Simulation summary

DFT (r2SCAN) predicts that hexagonal HfNbInC (P63mc) has a volume of 16.6 Å³ per atom.
hybrid DFT (HSE06) gives beta-Ga2O3 (C2/m) a computed band gap of 4.18 eV. In the lab, it shows a band gap of 4.85 eV (300 K).
DFT (r2SCAN) predicts that ZrTe (P-6m2) has a shear modulus of 58.8 GPa and a Young's modulus of 147 GPa.
DFT (r2SCAN) gives the tetragonal MnCo2Ga4(112) surface (P4/mmm) a work function of 4.62 eV.
DFT (r2SCAN) gives monoclinic LiSr2Bi2O6 (P21) a volume of 15.3 Å³ per atom.
DFT-PBEsol gives rhombohedral ZrB (R-3m) a formation energy of -0.78 eV per atom.
r2SCAN+rVV10 gives the (010) facet of monoclinic BeAlSiO4(OH) (P21/c) an ionization potential of 7.33 eV.
r2SCAN+U gives monoclinic Bi3MnO7 (Pm) a formation energy of -1.43 eV per atom.
DFT (r2SCAN) gives tetragonal Sc3TaH8 (I4/mmm) a bulk modulus of 123 GPa.
diffusion Monte Carlo on cohesion (with LDA's fixed nodes, against r2SCAN) gives monoclinic Sr2MgTeO6 (C2/m) a correction by diffusion Monte Carlo to the cohesive energy of -0.21 eV per atom.
DFT (r2SCAN) gives monoclinic Ba6Au3In (P21/m) a volume of 43.3 Å³ per atom.
hybrid DFT (HSE06) gives NaCuHfSe3 (Pnma) a computed band gap of 1.06 eV. Experiment gives NaCuHfSe3 (P21/m) a band gap of 1.3 eV (powder, diffuse reflectance).